Nd2(C2O4)3·6H2O (P-1): calculated and measured properties

Volume
- expt.: 10.37 Å³/atom (293 K, diffraction)
- calculated, r2SCAN+rVV10: 10.03 Å³/atom